When CsSrCo<sub>4</sub>O<sub>7</sub> (space group R3, No. 146) is calculated with r2SCAN+U, the mass density is 4.93 g/cm^3 and the energy relative to competing phases is 76 meV/atom. When Pb<sub>2</sub>InI<sub>5</sub> (space group I4/mcm, No. 140) is calculated with r2SCAN+rVV10, the mean atomic volume is 37 Å3/atom. We ran r2SCAN on CoSe (space group P-3m1, No. 164) and found that its formation energy from the elements is -0.2 eV atom⁻¹. In experiments on CoSe (P63/mmc), the formation enthalpy is -14.6 kcal/mol (298 K). When FeZrCl6 (space group P-31c) is calculated with constrained RPA (on PBEsol's bands without spin), the on-site Coulomb repulsion U in the frontier d bands from constrained RPA is 3.7 eV, the intra-atomic exchange parameter J<sub>cRPA</sub> for the frontier d states is 0.47 eV and the U/W (cRPA, frontier d bands) is 4.16. We ran PBE on EuMgIn<sub>3</sub> (space group I-4m2, No. 119) and found that its mean atomic volume is 28 Å3/atom. When CaBe<sub>2</sub>AsP (space group P-3m1, No. 164) is calculated with HSE06, the theoretical energy band gap is 1.1 eV. When MnRh<sub>2</sub>Si<sub>2</sub> (space group Pnma, No. 62) is calculated with r2SCAN, the maximum magnetic moment on an individual atom is 3.39 Bohr magnetons, the magnetic polarization J is 0.00 T, the magnitude of the spin polarisation of the Fermi-level density of states is 0.0 % and the energy by which FM order is favored over the best competing order is -24 meV per magnetic atom. We ran r2SCAN on Na<sub>2</sub>Pb<sub>2</sub>O<sub>5</sub> (space group P2<sub>1</sub>/m, No. 11) and found that its formation energy from the elements is -1.3 eV atom⁻¹. We ran r2SCAN+rVV10 on YbBr<sub>3</sub> (space group R-3, No. 148) and found that its mass density is 5.25 g/cm^3, its energy relative to competing phases is -28 meV/atom and its atomisation energy per atom is 3.54 eV atom⁻¹. Experiment gives YbBr3 (R-3) a density of 5.1 g/cm³ (FeCl3 type). We ran r2SCAN+rVV10 on Mn<sub>2</sub>PN<sub>3</sub> (space group P1, No. 1) and found that its magnetic moment is 1.7 μ_B/atom. We ran r2SCAN+rVV10 on BaMnO<sub>2</sub> (space group Cmcm, No. 63) and found that its magnetic moment is 0.0 μ_B/atom. When SrScCl<sub>5</sub> (space group C2/c, No. 15) is calculated with r2SCAN, the formation energy from the elements is -2.6 eV atom⁻¹. We ran PBE0 on CrVO4-type AlPO<sub>4</sub> and found that its formation energy from the elements is -2.7 eV atom⁻¹. Measurements on AlPO4 (P3221) find a formation enthalpy of -1734 kJ/mol (298.15 K, HF solution calorimetry of Juza et al.). When IrTeBr (space group C2/m, No. 12) is calculated with r2SCAN+D4, the mass density is 8.63 g/cm^3 and the energy relative to competing phases is 39 meV/atom. We ran HSE06 on Cs<sub>2</sub>GaF<sub>5</sub> (space group P4/mmm, No. 123) and found that its mean atomic volume is 22 Å3/atom. We ran r2SCAN+rVV10 on Al<sub>3</sub>AsO<sub>6</sub> (space group R-3, No. 148) and found that its formation energy from the elements is -2.8 eV atom⁻¹. We ran r2SCAN+rVV10 on triazine-based graphitic C<sub>3</sub>N<sub>4</sub> (space group P-6m2, No. 187) and found that its theoretical energy band gap is 1.8 eV. When LiTlHgSe<sub>2</sub> (space group I-4m2, No. 119) is calculated with r2SCAN, the formation energy from the elements is -0.6 eV atom⁻¹. When SrPbHf<sub>2</sub>O<sub>6</sub> (space group Pmn2<sub>1</sub>, No. 31) is calculated with PBE, the theoretical energy band gap is 3.4 eV. We ran r2SCAN on LiRhS2 (space group R-3m) and found that its shear modulus μ is 35 GPa and its Young's modulus (Y) is 90 GPa. We ran r2SCAN+rVV10 on CuBS<sub>2</sub> (space group I-42d, No. 122) and found that its mean atomic volume is 14 Å3/atom. When NaH<sub>2</sub>BS<sub>3</sub>O<sub>12</sub> (space group P1, No. 1) is calculated with r2SCAN, the high-frequency dielectric constant ε<sub>∞</sub> (r2SCAN) is 2.32. We ran HSE06 on CuP<sub>2</sub> (space group Pca2<sub>1</sub>, No. 29) and found that its theoretical minimum direct energy gap is 1.86 eV and its mass density is 4.22 g/cm^3. As measured, CuP2 (CuP2 type, P21/c) has a density of 4.2 g/cm³ (298 K). We ran r2SCANh on ilmenite-type ZnSiO<sub>3</sub> and found that its formation energy from the elements is -2.4 eV atom⁻¹. Experimentally, ZnSiO3 (phase not stated) has a formation enthalpy of -294.6 kcal/mol (298 K).